DFT results

In experiments on Be3N2 (Ia-3), the band gap is 3.8 eV (film, ellipsometry).
Q: What does HSE06 give for Be3N2 [P63/mmc]?
A: The calculated band-gap energy is 4.65 eV.

Task: estimate the HSE06 result for LiAlGeSi6As2 [P21/m].
Answer: calculated band-gap energy 0.94 eV

Q: What does HSE06 give for stannite-type Cu2CdGeTe4?
A: The calculated band-gap energy is 0.68 eV.

Task: estimate the HSE06 result for Pb3WO6 [R3].
Answer: calculated band-gap energy 3.35 eV

Q: What does DD-r²SCANH with spin-orbit coupling give for Sb3AsS6 [Pmc2_1, no. 26]?
A: The calculated band-gap energy is 1.42 eV.

Q: What does HSE06 give for stannite Cu2BeSnS4?
A: The calculated band-gap energy is 1.16 eV.

Measurements on HgTe (zincblende, F-43m) find a band gap of 0.0 eV (298 K, zero-gap, direct).
Task: estimate the HSE06 result for cinnabar mercury telluride.
Answer: calculated band-gap energy 0.97 eV

Q: What does HSE06 give for NaNbO2 [P6_3/mmc, no. 194]?
A: The calculated band-gap energy is 2.27 eV.

Q: What does r²SCAN give for HgAlSbTe [R3m]?
A: The calculated band-gap energy is 0.55 eV.

Q: What does G0W0 with spin-orbit coupling give for KLaCd2Te2S2 [P-3m1, no. 164]?
A: The calculated band-gap energy is 2.60 eV.

Q: What does r²SCAN give for Zn2AsP [Pca2_1, no. 29]?
A: The calculated band-gap energy is 0.76 eV.

Task: estimate the HSE06 result for PbCu9Cd3Sb3S13 [R3].
Answer: calculated band-gap energy 2.16 eV

Q: What does G0W0 with spin-orbit coupling give for Cs4ZnSb2 [R-3m, no. 166]?
A: The calculated band-gap energy is 1.97 eV.

Task: estimate the HSE06 result for Al2WSiON4 [P3m1].
Answer: calculated band-gap energy 1.58 eV

Q: What does r²SCAN+U give for nickel tantalate [P321, no. 150]?
A: The calculated band-gap energy is 3.37 eV.

Task: estimate the HSE06 result for Mn3GeO8 [Pmmm, no. 47].
Answer: calculated band-gap energy 1.69 eV